We ran DFT (PBEsol) on Na3SbO4 in P-43n (+2% biaxial strain in the (111) plane) and found that its calculated band gap is 2.2 eV. When Mg$_3$Zn$_5$O$_8$ in No. 156 is calculated with DFT (PBEsol), the calculated band gap is 1.1 eV. When MgZn$_2$O$_3$ in No. 186 is calculated with r2SCAN meta-GGA, the calculated band gap is 1.8 eV. Experiment gives MgZn2O3 (alloy, P63mc) a band gap of 3.99 eV (film, optical transmission). We ran DFT (PBEsol) on B2 CoAl (at a pressure of 2.5 GPa) and found that its calculated band gap is 0.0 eV. Experimentally, CoAl (Pm-3m) at ambient pressure has a band gap of 0 eV (metallic, no gap). When Ca2Sc2CAs2 in P-6m2 (+1.2% uniaxial strain along [0001]) is calculated with HSE06 hybrid DFT, the calculated band gap is 0.0 eV. We ran HSE06@PBE on HfO$_2$ in No. 29 and found that its calculated band gap is 6.3 eV. In experiments on HfO2 (phase not stated), the band gap is 6.0 eV. We ran HSE06@PBE on GeSi$_2$O$_6$ in No. 5 and found that its calculated band gap is 6.3 eV. We ran r2SCAN+SOC on SiGe$_3$ in No. 156 and found that its calculated band gap is 0.5 eV. When HgBe$_3$S$_3$Se in No. 156 is calculated with HSE06@PBE, the calculated band gap is 1.0 eV. We ran PBE0 on In$_2$Ga$_2$P$_2$SbAs in No. 6 (Pm ordering, 46% unlike pairs) and found that its calculated band gap is 1.2 eV. When Cr$_2$F$_5$ in No. 15 is calculated with HSE06 hybrid DFT, the calculated band gap is 2.4 eV. When InGaAl2N4 in I-4, No. 82 is calculated with PBE0@PBE, the calculated band gap is 3.7 eV. We ran PBE+D3 on Al3As2Sb in I-4m2 and found that its calculated band gap is 1.1 eV. We ran DFT (PBEsol) on tetragonal rutile SnO$_2$ and found that its calculated band gap is 0.9 eV. When it is measured, the band gap is 3.5 eV (rutile). When ZrSn$_2$GeSi$_2$N$_8$ in No. 6 (ε = -4.5% along [001], all other strain components zero) is calculated with r2SCAN meta-GGA, the calculated band gap is 1.9 eV. We ran DFT (PBEsol) on GeTiO$_4$ in No. 149 and found that its calculated band gap is 4.0 eV. We ran PBEsol+D3(BJ) on In$_5$GaAsP$_2$Sb$_3$ in No. 6 and found that its calculated band gap is 0.0 eV. We ran DFT (PBE) on Cs$_4$MnNi$_3$F$_{12}$ in No. 166 and found that its calculated band gap is 1.4 eV. When Ag$_4$CuAuIn$_2$ in No. 25 (with the lattice vectors of Ag$_4$CuNiIn$_2$) is calculated with r2SCAN meta-GGA, the calculated band gap is 0.0 eV. When cubic double perovskite Ba$_2$BiTaO$_6$ is calculated with GLLB-SC, the calculated band gap is 4.4 eV. Experimentally, Ba2BiTaO6 (R-3) has a band gap of 3.2 eV (film, 40 nm, optical absorption). We ran RPBE on SnGeO4 in Cmmm (+0.75% shear strain between [100] and [001]) and found that its calculated band gap is 0.5 eV. When Y2Ga2AlInN6 in P1 (P1 order with 43% unlike pairs) is calculated with HSE06+D3(BJ)-ATM, the calculated band gap is 3.2 eV. When Al$_2$PAs in No. 160 (ε = +3% along [0001], all other strain components zero) is calculated with GW (G0W0@PBE), the calculated band gap is 2.0 eV. We ran DFT-LDA on Sc2O2Se in I4/mmm and found that its calculated band gap is 1.1 eV.